When SiTe2 in Fd-3m is calculated with HSE06, the volume per atom is 26.9 Å³/atom.
When In$_{6}$SbAs$_{5}$ in Cm, #8 is calculated with PBEsol, the volume per atom is 29.6 Å³/atom.
When SrAgP in P6$_{3}$/mmc, #194 is calculated with SCAN+rVV10, the volume per atom is 22.9 Å³/atom. As measured, it has a volume of 23.09 Å³/atom (diffraction).
When ordered AlP$_{0.4}$Sb$_{0.6}$ in R3m, #160 is calculated with HSE06, the volume per atom is 25.6 Å³/atom.
When Zr$_{2}$VRe in R$\bar{3}$m, #166 is calculated with HSEsol, the volume per atom is 18.0 Å³/atom.
We ran r²SCAN on Pt3In in I4/mmm and found that its volume per atom is 16.3 Å³/atom. Experiment gives Pt3In (Pm-3m) a volume of 15.86 Å³/atom (diffraction).
When Ge2STe in R3m (at 2 GPa) is calculated with LDA, the volume per atom is 21.4 Å³/atom.
When FrPtCl5F in Cm is calculated with r²SCAN, the volume per atom is 28.3 Å³/atom.
When Sr4Pd3PtAs4 in C2 is calculated with r²SCAN, the volume per atom is 23.3 Å³/atom.
When Cs$_{2}$TlCl$_{3}$ in Immm, #71 (+1.5% biaxial strain in the (001) plane) is calculated with SCAN+rVV10, the volume per atom is 38.6 Å³/atom.
We ran HSE06 on TlCu$_{2}$InCl$_{6}$ in R$\bar{3}$, #148 and found that its volume per atom is 28.6 Å³/atom.
We ran OFR2 on InAl$_{4}$PAs$_{4}$ in R3m, #160 (-1.5% uniaxial strain along [0001]) and found that its volume per atom is 23.0 Å³/atom.
When Ge$_{2}$AlTaO$_{6}$ in Pmm2, #25 is calculated with PBEsol, the volume per atom is 11.7 Å³/atom.
When trigonal BaSi$_{2}$ is calculated with PET-OMAD-S (machine-learned potential), the volume per atom is 24.6 Å³/atom. As measured, it has a volume of 25.20 Å³/atom (diffraction).
We ran PBEsol on WIr$_{7}$ in Fm$\bar{3}$m, #225 and found that its volume per atom is 14.2 Å³/atom.
We ran rVV10 on Nb4TeS in Imma and found that its volume per atom is 21.2 Å³/atom.
We ran r2SCAN-L on LaAs$_{2}$O$_{4}$I in P4/mmm, #123 and found that its volume per atom is 16.7 Å³/atom.
We ran PBEsol on TaAu3 in Pmmm and found that its volume per atom is 17.0 Å³/atom.
When BSi$_{2}$P in I$\bar{4}$2d, #122 (at 4 GPa) is calculated with r²SCAN, the volume per atom is 14.8 Å³/atom.
We ran r²SCAN on La2Ag2O5 in C2/m and found that its volume per atom is 15.2 Å³/atom.
When chalcopyrite CdSnSb$_{2}$ is calculated with LDA, the volume per atom is 33.4 Å³/atom.
We ran r²SCAN on GaGeO$_{3}$ in P$\bar{3}$1m, #162 (-3.6% uniaxial strain along [11-20]) and found that its volume per atom is 12.3 Å³/atom.
When Cu3Au-type HfPt$_{3}$ (-1.5% biaxial strain in the (001) plane) is calculated with HSE06, the volume per atom is 15.8 Å³/atom. As measured, unstrained HfPt3 (P63/mmc) has a volume of 15.83 Å³/atom (diffraction).
When Cu$_{3}$TaS$_{2}$Te$_{2}$ in Cmm2, #35 (+3% uniaxial strain along [010]) is calculated with r²SCAN, the volume per atom is 24.0 Å³/atom.
We ran r²SCAN on ordered Sn$_{2.5}$Si$_{1.5}$C in R3m, #160 and found that its volume per atom is 20.4 Å³/atom.
We ran HSE06 on SrLaAu$_{2}$P$_{2}$ in P$\bar{3}$m1, #164 (-3.6% uniaxial strain along [11-20]) and found that its volume per atom is 22.4 Å³/atom.
We ran MS-B86bl on Sc$_{2}$ZrMg in Pmmm, #47 and found that its volume per atom is 24.2 Å³/atom.
We ran r²SCAN on NaTlS in P3m1, #156 and found that its volume per atom is 27.4 Å³/atom.
When GaSnSbTe$_{4}$ in R3m, #160 is calculated with rVV10, the volume per atom is 32.0 Å³/atom.
We ran LDA on KNa$_{2}$AsO$_{4}$ in I$\bar{4}$2m, #121 and found that its volume per atom is 14.2 Å³/atom.
When ZrSb$_{2}$ in P4/nmm, #129 is calculated with vdW-DF-cx, the volume per atom is 24.1 Å³/atom. Measurements on ZrSb2 (Pnnm) find a volume of 24.13 Å³/atom (diffraction).
We ran PET-MAD-S 1.6 (machine-learned potential) on ZrTiSb in P4/nmm, #129 and found that its volume per atom is 20.7 Å³/atom.